Simulation summary

[LDA] Al2 As1 In1 P2 (I-4m2, #119): average volume per atom = 22.2 Å^3/atom
[PET-OMAD-S (machine-learned potential)] C3 Ti2 Zr1 (Immm, #71): incompressibility = 241 GPa
[LDA] YSi2 (P6/mmm) (remark: without LO-TO splitting): top zone-centre optical mode = 428 cm-1
[HSE06] As1 B2 Bi1 (P-4m2, #115), on the lattice of B2AsSb: theoretical lowest direct band-gap energy E_dir = 1.308 eV
[PET-OMat-S (machine-learned potential)] TiF2 (Fm-3m): average volume per atom = 11.7 Å^3/atom [experiment: volume = 11.42 Å³/atom (diffraction)]
[PET-OMAD-S (machine-learned potential)] C5 Si3 (P-43m, #215): average volume per atom = 9.1 Å^3/atom
[WC] calcium cyanamide (R-3m, #166), +1.5% biaxial strain in the (0001) plane: theoretical electronic band gap = 3.53 eV
[GLLB-SC] Hf1 Pt1 Si1 (F-43m, #216), +2.4% biaxial strain in the (001) plane: me* = 1.03 m_e
[PET-OMAD-S (machine-learned potential)] 3C-SiC (F-43m), -3.6% biaxial strain in the (001) plane: average volume per atom = 9.9 Å^3/atom [experiment: unstrained SiC (F-43m): volume = 10.35 Å³/atom (diffraction)]
[B3LYP] magnesium silicide (Fm-3m, #225), +1.6% uniaxial strain along [111]: theoretical electronic band gap = 1.13 eV [experiment: unstrained Mg2Si (antifluorite, Fm-3m): band gap = 0.77 eV (0 K)]
[r2SCAN] antiperovskite Sc3InB (Pm-3m, #221) (remark: without LO-TO splitting): top zone-centre optical mode = 460 cm-1
[PET-OMAD-S (machine-learned potential)] Li1 P1 Sr1 (P6_3/mmc, #194): incompressibility = 45 GPa
[PET-MAD-S 1.6 (machine-learned potential)] TiTaNb2 (Fm-3m): Voigt–Reuss–Hill shear modulus = 19.51 GPa, polycrystalline Young's modulus (Hill) = 55.63 GPa, elastic stiffness coefficient c11 = 145.4 GPa, elastic stiffness coefficient c12 = 115.0 GPa, elastic stiffness coefficient c44 = 23.03 GPa, isotropic Poisson ratio (VRH) = 0.426
[PBE] AlB2-type VB2 (P6/mmm): density of states N(E) averaged over approximately EF ± 0.4 eV = 0.377 states/eV per atom
[HSE06] ordered In0.5Al0.5N (R-3m, #166), on the lattice of ScAlN2: theoretical lowest direct band-gap energy E_dir = 4.064 eV [experiment: In0.5Al0.5N (alloy, wurtzite, P63mc): optical gap = 2.56 eV (film, sputtered on sapphire, degenerate n-type 10^20-10^21 cm-3, Burstein-Moss shifted)]
[PBEsol] Na1 S2 Tl1 (R-3m, #166): average volume per atom = 21.8 Å^3/atom
[PBEsol] alpha-magnesium: ρ0 × λ (∥ c) = 8.999 10⁻¹⁶ Ω m²
[PBEsol+D3(BJ)] T2-MgAl2C2, +2% uniaxial strain along [11-20], other dimensions held: me* = 0.36 m_e
[LDA] lithium cyanamide (I4/mmm, #139): me* = 0.70 m_e
[LDA] Mg1 Tl2 Y3 (P-3m1, #164): formation energy from the elements = -0.43 eV per atom
[SevenNet-l3i5 (machine-learned potential)] Al3 Ir1 Ni1 Pt1 (P4mm, #99): incompressibility = 188 GPa
[PBEsol0] B2 P1 Sb1 (P-4m2, #115): theoretical electronic band gap = 1.94 eV
[GLLB-SC] B3 N2 P1 (I-4m2, #119), -2% biaxial strain in the (100) plane: theoretical lowest direct band-gap energy E_dir = 1.969 eV
[PBE] ordered Ga0.5Al0.5N (R-3m, #166): me* = 0.32 m_e
[PBEsol] C1 Hf1 N1 Ta1 (P4/mmm, #123): density of states N(E) averaged over approximately EF ± 0.2 eV = 0.302 states/eV per atom, mean Fermi velocity ⟨vF⟩ = 9.319 10⁵ m/s, Drude plasma energy ħω_p averaged over directions = 7.927 eV, basal-plane Drude plasma energy ħω_p = 7.697 eV, c-axis unscreened plasma energy = 8.366 eV, direction-averaged ρλ = 7.433 10⁻¹⁶ Ω m²
[PBEsol] Ag2 Co1 Ti1 (P4mm, #99): lowest ω_opt(Γ) (< 0 if imaginary) = 104.1 cm-1, ρab (phonon-limited, 300 K) = 37.51 μΩ·cm, phonon resistivity ρph parallel to c at T = 300 K = 42.95 μΩ·cm, electron-phonon coupling constant λ = 0.660, conduction-electron mean free path at 300 K = 4.474 nm
[HSE06@PBE] Mg1 O3 Zn2 (I-4m2, #119), +2% biaxial strain in the (100) plane: theoretical electronic band gap = 3.08 eV [experiment: Mg1 O3 Zn2 (alloy, P63mc): band gap = 3.99 eV (film, optical transmission)]
[PBEsol] pyrite-type gold diantimonide: incompressibility = 87 GPa
[PBEsol] zinc blende cadmium telluride, at 1.5 GPa: average volume per atom = 33.1 Å^3/atom [experiment: CdTe (F-43m) at ambient pressure: volume = 34.01 Å³/atom (diffraction)]
[PBEsol] Heusler LiAg2Sn (Fm-3m): formation energy from the elements = -0.25 eV per atom
[PET-OMAD-S (machine-learned potential)] half-Heusler LiInSn: incompressibility = 38 GPa
[WC] hexagonal lanthanum oxide, -1.2% uniaxial strain along [0001] (remark: doubtful): reciprocal of the direction-averaged inverse hole effective mass = 1.764 m_e